Calculated properties

| formula | space group | system | theory | remark | result | measured |
|---|---|---|---|---|---|---|
| Pt2Ge | Pnma | - | PBE | - | density of states within about 0.4 eV of the Fermi level 0.253 states/eV per atom | - |
| zinc-blende LiBr | - | - | PBEsol | without LO-TO splitting | highest zone-center phonon frequency 295 cm⁻¹ | LiBr (Fm-3m): highest zone-centre phonon = 170 cm⁻¹ (film, far-infrared transmission) |
| SrFe2PbO6 | P4/mmm | - | MACE-MPA-0 (machine-learned potential) | - | elastic constant C44 88.49 GPa; Poisson's ratio (Hill average) 0.302; longitudinal speed of sound in a polycrystal 6.232 km/s; transverse speed of sound in a polycrystal 3.318 km/s; elastic Debye temperature 478.6 K | - |
| L10 FeNi | P4/mmm | -2% (001) biaxial strain | r2SCAN | - | computed band gap 0.00 eV | - |